PET-OMat-S (machine-learned potential) predicts that Ti3Ta5C4 (space group P3m1) has an atomic volume of 13.5 Å³ per atom.
RPBE predicts that hcp Ru (space group P63/mmc) has a calculated energy gap of 0.00 eV. Experiment gives it a band gap of 0 eV (a metal, no gap).
PET-MAD-S 1.6 (machine-learned potential) predicts that WTiRu2O8 (space group P2/m) has a modulus of rigidity (Hill average) of 94.09 GPa, a Hill-averaged Young's modulus of 247.3 GPa, a Poisson's ratio ν_H in the Hill approximation of 0.314, an aggregate compressional wave velocity V_P of 6.919 km s⁻¹, a shear sound speed (polycrystalline) of 3.602 km s⁻¹ and an elastic Debye temperature θ_D of 544.2 K.
DFT (PBEsol) predicts that In2SeS (space group Pmn21) has a cell parameter a of 4.038 Å, a lattice parameter b of 10.85 Å, a calculated density of 5.795 g/cm³ and an average nearest-neighbor distance of 2.580 Å.
HSE06@PBE predicts that Ga2SbBr (space group Cm) has a calculated energy gap of 1.02 eV.
TPSS predicts that Tl2ZnBr4 (space group P21) has a calculated energy gap of 3.73 eV.
DFT (LDA) predicts that a sheet of ScSbSeTe2 (+4% biaxial strain in its plane) has a min. optical phonon freq. at Γ (imag. as negative) of 52.02 cm⁻¹.
r²SCAN+D3(BJ) predicts that W2SSe3 (space group P-3m1) has an atomic volume of 19.9 Å³ per atom.
DFT (r2SCAN) gives PdPt2Ni3Si6 (space group P4mm) a mean density of states in a window of roughly ±0.4 eV centred on E_F of 0.247 states/eV per atom.
AM05 predicts that AuHgGe8 (space group C222) (remark: doubtful) has a DOS at the Fermi level of 0.346 states/eV per atom.
r²SCANh gives GaAl2Sb3 (space group P3m1) a calculated minimum vertical band gap of 1.185 eV.
DFT (PBE) predicts that Al2SiO5 (space group C2/c) has a ΔE_f of -2.82 eV/atom. Experimentally, Al2SiO5 (sillimanite, Pnma) has a formation enthalpy of -2586.1 kJ/mol, or -3.3504 eV/atom (298 K, assessed for consistency with phase equilibria).
PBE+U gives NaFeP2O7 (space group P21) an atomic volume of 12.6 Å³ per atom. Experiment gives NaFeP2O7 (P21/c) a volume of 11.69 Å³/atom (diffraction).
DFT (r2SCAN) gives SnGe2Te3 (space group P4/mmm) (under 2 GPa pressure) an atomic volume of 27.6 Å³ per atom.
PBE+U gives MnSeO4F (space group Pnma) a cell parameter a of 7.630 Å, a lattice parameter b of 6.370 Å and a c of 8.027 Å.
PET-MAD-S 1.6 (machine-learned potential) gives B2 NbRu (remark: doubtful: the cell is unstable against strain in DFT) a K_0 of 179 GPa.
PBE+U gives LiFe2Co3O8 (space group R3m) a cell parameter a of 5.783 Å and a c of 14.25 Å.
PBEsol+D3(BJ) gives magnesium sulfide (space group P3m1) (ε_biax = +2% in the (0001) plane) an atomic volume of 22.9 Å³ per atom. Measurements on unstrained MgS (Fm-3m) find a volume of 17.61 Å³/atom (diffraction).
DFT (LDA) predicts that CZTSe (space group Fmm2) has an atomic volume of 22.1 Å³ per atom. Measurements on Cu2ZnSnSe4 (I-42m) find a volume of 22.93 Å³/atom (diffraction).
PW91 gives zinc-blende gallium nitride (space group F-43m) (ε_biax = -2.4% in the (110) plane) a total energy per atom referenced to zero strain of 17.36 meV per atom and an avg. in-plane stress (+ = tension) of -9.629 GPa.
SCAN gives Na2CuF4 (space group P21/c) (+2% strain applied along the [010] axis) (remark: doubtful) a conduction-band effective mass of 6.32 mₑ.
DFT (PBE) predicts that a two-dimensional structure of lead selenite has a VBM depth below vacuum of 5.58 eV.
PET-OMat-S (machine-learned potential) predicts that InBSb2 (space group R3m) has a modulus of rigidity (Hill average) of 15.27 GPa, a Hill-averaged Young's modulus of 41.31 GPa, a c11 of 59.50 GPa, a c12 of 26.61 GPa, a c13 of 51.48 GPa and a c33 of 95.86 GPa.
DFT (PBE) gives Mg2PbZrO6 (space group Fm-3m) (remark: doubtful) an orientationally averaged effective hole mass (harmonic average) of 1.698 mₑ.